{"formula": "ZnMg5O6", "sg": "P-4m2, #115", "xc": "PBEsol+D3(BJ)+U", "volume [Å³/atom]": 14.0}
{"formula": "HgCPN", "sg": "P21/m, #11", "xc": "optPBE-vdW", "volume [Å³/atom]": 21.9}
{"formula": "r-BN", "case": "under uniaxial strain of +1% in the [11-20] direction", "lab value": "unstrained BN (F-43m): volume = 5.91 Å³/atom (diffraction)", "xc": "r2SCAN+rVV10", "volume [Å³/atom]": 8.8}
{"formula": "HfSi2GeO8", "sg": "Cmm2", "case": "at 3 GPa", "xc": "optB88-vdW", "volume [Å³/atom]": 9.4}
{"formula": "SnCa4As", "sg": "P4/mmm, #123", "xc": "optB88-vdW", "volume [Å³/atom]": 31.5}
{"formula": "Ni2Co2GeSi", "sg": "P4mm, #99", "xc": "MACE-MPA-0 (machine-learned potential)", "volume [Å³/atom]": 11.7}
{"formula": "TiSe", "sg": "P63/mmc", "case": "-0.5% uniaxial strain along [0001]", "lab value": "unstrained TiSe (P63/mmc): volume = 17.06 Å³/atom (diffraction)", "xc": "PET-OMAD-S (machine-learned potential)", "volume [Å³/atom]": 16.5}
{"formula": "CoRhReSi", "sg": "F-43m, #216", "xc": "MACE-MPA-0 (machine-learned potential)", "volume [Å³/atom]": 13.1}
{"formula": "TiHfS2Se2", "sg": "P1, #1", "xc": "HSE06+D3(BJ)", "volume [Å³/atom]": 20.6}
{"formula": "CuAl", "sg": "Pm-3m", "lab value": "CuAl (C2/m): volume = 14.03 Å³/atom (diffraction)", "xc": "r²SCAN", "volume [Å³/atom]": 12.9}
{"formula": "Nb3TiCN3", "sg": "P4mm", "xc": "GGA-PBEsol", "volume [Å³/atom]": 10.4}
{"formula": "ZrCuGaAl", "sg": "Pmmm", "xc": "DFT-LDA", "volume [Å³/atom]": 15.3}
{"formula": "GaScLi2Te4", "sg": "I-4, #82", "xc": "PET-OMat-S (machine-learned potential)", "volume [Å³/atom]": 32.7}
{"formula": "Ga2GeTe", "sg": "I-42d, #122", "case": "(001)-plane biaxial strain: +2%", "xc": "PET-OMat-S (machine-learned potential)", "volume [Å³/atom]": 28.4}
{"formula": "Cu6AlGe", "sg": "P-6m2", "xc": "DFT-LDA", "volume [Å³/atom]": 11.8}
{"formula": "MnP-type PtGe", "lab value": "volume = 16.14 Å³/atom (diffraction)", "xc": "HSE", "volume [Å³/atom]": 16.3}